Within DFT-PBE, hexagonal Y₃Fe₃Co₁₀C₂ (space group P6/mmm) is found to have an average volume per atom of 12.8 A^3/atom. rhombohedral Sn₂SSe (space group R3̄m) (-1.5% isotropic strain within the (112̄0) plane) was studied in DFT-PBE, where its strain energy equals 4.044 meV/atom and its avg. in-plane stress (+ = tension) equals -1.496 GPa. Within DFT-PBEsol, tetragonal TiV₂N₃ (space group I4/mmm) is found to have a bulk modulus of 318 GPa. tetragonal CaHfO₂S (space group P4/mmm) was studied in SevenNet-l3i5 (machine-learned potential), where its average volume per atom equals 17.2 A^3/atom. Within DFT-PBE, tetragonal aluminum orthoniobate (AlNbO₄) (space group P4̄m2) (at 5 GPa) (remark: doubtful) is found to have a mh* (harmonic average over directions) of 1.056 m_e. Within DFT-PBE, α-lithium aluminium oxide (uniaxially strained by +0.8% along [11̄00]) is found to have an a of 2.845 Å, a lattice parameter c of 14.35 Å, a D_calc of 3.281 g/cm³, an average nearest-neighbor distance ⟨dNN⟩ of 1.979 Å, a shortest Al–X distance (X in the first shell) of 1.931 Å and a longest Al bond length in the first coordination shell of 1.944 Å. Measurements on unstrained LiAlO2 (R-3m) find a = 2.799, c = 14.18 Å. Measurements on unstrained LiAlO2 (α, R-3m) find a density of 3.4 g/cm³ (theoretical density). Within WC, B20 RuGe (remark: doubtful: the gap is so narrow that the bands may be crossed or inverted) is found to have a computed minimum direct band gap of 0.247 eV. Measurements on it find a band gap of 0.15 eV (B20 cubic, ceramic, electrical resistivity). Within SevenNet-l3i5 (machine-learned potential), monoclinic Al₂AsN (space group Cm) (-1% isotropic strain within the (010) plane) is found to have a strain energy of 1.492 meV/atom and an avg. in-plane stress (+ = tension) of -1.521 GPa. Within DFT-PBE, trigonal ScInN₂ (space group P3̄m1) (uniaxially strained by +2.4% along [0001]) is found to have a strain energy of 6.939 meV/atom and a uniaxial stress σ (positive in tension) of 7.732 GPa. trigonal Al₂GaP₂As (space group P3m1) (-1.5% isotropic strain within the (101̄0) plane) was studied in DFT-PBE, where its average volume per atom equals 21.3 A^3/atom. D023 hafnium trialuminide (+2.25% equibiaxial strain in (100), other strain components zero) was studied in PET-MAD-S 1.6 (machine-learned potential), where its strain energy equals 12.58 meV/atom and its avg. in-plane stress (+ = tension) equals 5.108 GPa. wurtzite InSb (space group P63mc) was studied in BLYP, where its bulk modulus equals 29 GPa. Experiment gives InSb (zincblende, F-43m) a bulk modulus of 45.6 GPa (ultrasonic).